DFT results

| crystal | symmetry | theory | volume [Å³/atom] | experimental value |
|---|---|---|---|---|
| AuSbTe | Pca21 | r2SCAN+D4 | 28.6 | - |
| SnPH2I | Immm | optB86b-vdW | 24.4 | - |
| CaCu3Zn2 | Cccm | r2SCAN meta-GGA | 15.6 | - |
| indium bismuthide | P4/nmm | DFT (PBEsol) | 29.2 | volume = 29.88 Å³/atom (diffraction) |